{"formula": "Mn₂CoGe", "sg": "P4/mmm", "case": "(001)-plane biaxial strain: +3%", "xc": "DFT-HSE06", "remark": "doubtful: it relaxed to a cell whose proportions differ from the given one's by over 8%", "total magnetic moment per atom [Bohr magnetons per atom]": 2.6, "measured": "unstrained Mn2CoGe (F-43m): saturation moment per atom = 0.7475 μB (polycrystal, 5 K, SQUID)"}
{"formula": "Fe3Co2Sn3", "sg": "R3m", "case": "at 3 GPa", "xc": "DFT-PBEsol", "total magnetic moment per atom [Bohr magnetons per atom]": 0.8}
{"formula": "NiTiO3", "sg": "R32", "case": "-4.5% biaxial strain in the (0001) plane", "xc": "DFT-r2SCAN", "remark": "not the ground state", "total magnetic moment per atom [Bohr magnetons per atom]": 0.4, "measured": "unstrained NiTiO3 (R-3): saturation moment per atom = 0.446 μB (in a saturating field, 1.5 K, pulsed-field magnetisation)"}
{"formula": "B20 MnSi", "sg": "P2₁3", "xc": "LDA (VWN)", "total magnetic moment per atom [Bohr magnetons per atom]": 0.5, "measured": "saturation moment per atom = 0.2 μB (below Curie temperature)"}
{"formula": "ZrRuCoAl", "sg": "F4̄3m", "case": "in the unit cell of ZrRuCoGa", "xc": "HSEsol", "total magnetic moment per atom [Bohr magnetons per atom]": 0.0}
{"formula": "CrNi₆As", "sg": "P4/mmm", "case": "in the unit cell of CrNi₆Sb", "xc": "DFT-PBEsol", "total magnetic moment per atom [Bohr magnetons per atom]": 0.3}
{"formula": "Zr₄WMn₅", "sg": "P4/mmm", "case": "in the unit cell of Ti₄WMn₅", "xc": "DFT-r2SCAN", "total magnetic moment per atom [Bohr magnetons per atom]": 0.1}
{"formula": "V₃Ga", "sg": "P6₃/mmc", "case": "in the unit cell of V₃Sn", "xc": "DFT-r2SCAN", "total magnetic moment per atom [Bohr magnetons per atom]": 0.5}
{"formula": "V₄ZrS₁₀", "sg": "P3̄m1", "case": "(0001)-plane biaxial strain: -2%", "xc": "r2SCAN+rVV10", "total magnetic moment per atom [Bohr magnetons per atom]": 0.3}
{"formula": "Fe2C", "sg": "I4/mcm", "case": "at 8 GPa", "xc": "DFT-r2SCAN", "total magnetic moment per atom [Bohr magnetons per atom]": 1.5, "measured": "Fe2C (ε) at ambient pressure: saturation moment per atom = 1.15 μB"}
{"formula": "magnetite (Fe₃O₄)", "sg": "Fd3̄m", "case": "ε_[110] = -1%, uniaxial", "xc": "DFT-r2SCAN", "total magnetic moment per atom [Bohr magnetons per atom]": 0.6, "measured": "unstrained Fe3O4 (Fd-3m): saturation moment per atom = 0.586 μB (approximate)"}
{"formula": "MnBr₂", "sg": "P4/nbm", "xc": "DFT-r2SCAN", "total magnetic moment per atom [Bohr magnetons per atom]": 0.0}